First-principles data

Task: estimate the rVV10 result for MgBiSbF8 (space group Cm) (remark: without LO-TO splitting).
Answer: highest zone-center phonon frequency 522 cm⁻¹

Task: estimate the r²SCAN result for Br6 Ge1 Rb1 Sb1 (space group P312, trigonal) (uniaxial [0001] strain of +2%).
Answer: mean transverse strain -0.484 %

Task: estimate the PET-MAD-S 1.6 (machine-learned potential) result for Al1 Bi1 In1 P1 (space group Pmm2, orthorhombic).
Answer: volume 28 Å³ per atom

Task: estimate the PBEsol+SOC result for Li3 O4 U1 (space group I4/mmm, tetragonal) (uniaxial ε_[100] = +3%, ε⊥ = 0) (remark: doubtful).
Answer: computed band gap 0.0 eV

Task: estimate the r²SCAN result for SrLa2TiO6 (space group R-3) (remark: doubtful).
Answer: mean electron effective mass 2.00 electron masses

Q: What does GW (G0W0@HSE06) give for P1 Si1 (space group R-3m, rhombohedral) (pressurized to 3 GPa)?
A: The computed band gap is 0.6 eV.
Measurements on P1 Si1 (Cmc21) at ambient pressure find a band gap of 1.71 eV.

Task: estimate the PET-OMat-S (machine-learned potential) result for C6 Nb1 Ti1 W4 (space group P-6m2, hexagonal).
Answer: bulk modulus 325 GPa

Q: What does r²SCAN give for ordered Ga0.5Al0.5P (space group Cm, monoclinic)?
A: The lowest optical phonon at the zone centre (negative if imaginary) is 88.47 cm⁻¹, the mean electronic relative permittivity is 8.300 and the long-wavelength refractive index (mean over directions) is 2.881.

Task: estimate the PET-OMAD-S (machine-learned potential) result for Ir3SnPb2 (space group R32).
Answer: bulk modulus 143 GPa

Task: estimate the rVV10 result for C1 Hf2 N3 Nb2 (space group Pmm2, orthorhombic) (remark: doubtful: it includes the strain energy of another functional's geometry).
Answer: formation energy -1.3 eV per atom

Task: estimate the PBEsol+D3(BJ) result for Cd1 Se4 Te1 Zn4 (space group Imm2, orthorhombic).
Answer: formation energy -0.4 eV per atom

Task: estimate the DFT-LDA result for Nb6 Pt1 Rh1 (space group Pm-3, cubic).
Answer: density of states within about 0.4 eV of the Fermi level 0.976 states/eV per atom, shear modulus (Hill average) 90.45 GPa, Young's modulus (Hill average) 240.3 GPa, highest zone-centre vibration of the computed cell 274.2 cm⁻¹, energy of mixing from Nb3Pt and Nb3Rh in the Pm-3n structure -1.487 meV/atom and Poisson's ratio (Hill average) 0.328

Task: estimate the MACE-MPA-0 (machine-learned potential) result for Sb1 Te1 Zn2 (space group P-6m2, hexagonal).
Answer: bulk modulus 46 GPa

Task: estimate the BLYP result for Ir4 La2 Nb3 Ta1 (space group C222, orthorhombic) (remark: doubtful: it includes the strain energy of another functional's geometry).
Answer: formation energy -0.7 eV per atom

Q: What does r²SCAN give for hcp Cd (pressurized to 3 GPa) (remark: without LO-TO splitting)?
A: The highest zone-center phonon frequency is 101 cm⁻¹.

Task: estimate the GGA-PBEsol result for Cd1 Mg2 Se4 Zn1 (space group R3m, rhombohedral).
Answer: volume 26 Å³ per atom